With GW (G0W0 from LDA), we obtain for orthorhombic perovskite KNbO3 (uniaxial [100] strain of -2%) a calculated band gap of 4.04 eV.
With PBE+D3(BJ), we obtain for Nb2SSe2Te (space group P3m1) (under biaxial strain of +1% in the (0001) plane) a volume of 21.9 Å3/atom.
Calculations on Mg3Zn2S5 (space group Immm) (ε = -3% along [010], all other strain components zero) with PBEsol yield an E_strain of 8.583 meV atom⁻¹ and a uniaxial tensile stress (negative in compression) of -5.613 GPa.
With LDA, we obtain for InFeO3 (space group P6_3/mmc) (strained +3.6% in shear between [0001] and [11-20]) a density of states within about 0.2 eV of the Fermi energy of 0.655 states/eV per atom, a near-EF spin polarization of -83.85 %, a maximum local spin moment of 2.198 μ_B, an E_strain of 4.088 meV atom⁻¹ and a σ_shear of 3.346 GPa.
Calculations on NaP (space group P4/mmm) with LDA+SOC yield a density of states within about 0.2 eV of the Fermi energy of 0.268 states/eV per atom and a Fermi velocity averaged over the Fermi surface of 10.91 10⁵ m/s.
Calculations on La2CCl (space group R-3m) with PBEsol yield a formation energy of -1.08 eV/atom.
Calculations on tetragonal LaOF (space group P4/nmm) (-1.2% uniaxial strain along [110]) with PBEsol yield an ε(0) of 14.3.
Calculations on Th2CeO6 (space group Immm) (-0.8% uniaxial strain along [001]) with r2SCAN yield a distance from cerium to the furthest atom in its first coordination sphere of 2.395 angstrom.
Calculations on Pd3Ni4 (space group R-3m) (non-spin-polarized) with PBEsol yield an a-axis length of 2.626 angstrom, a c lattice constant of 43.36 angstrom, a theoretical density of 10.66 g/cm³ and an average nearest-neighbor distance of 2.479 angstrom.
With rev-vdW-DF2, we obtain for ScAl3B2N6 (space group P3m1) a formation energy of -1.13 eV/atom.
With vdW-DF-cx, we obtain for alpha-quartz SiO2 (space group P3_121) (under biaxial strain of -1.5% in the (0001) plane) (remark: without LO-TO splitting) an ω_max(Γ) of 1090 cm^-1. Experiment gives unstrained SiO2 (P3221) a highest zone-centre phonon of 1157 cm⁻¹ (1.5 K, infrared reflectivity fit).
Calculations on B1 LiCl (under biaxial strain of +0.8% in the (110) plane) with rSCAN yield a mh* (harmonic average over directions) of 1.176 m_e, an E_strain of 0.220 meV atom⁻¹ and a ⟨σ∥⟩ (tension positive) of 0.612 GPa.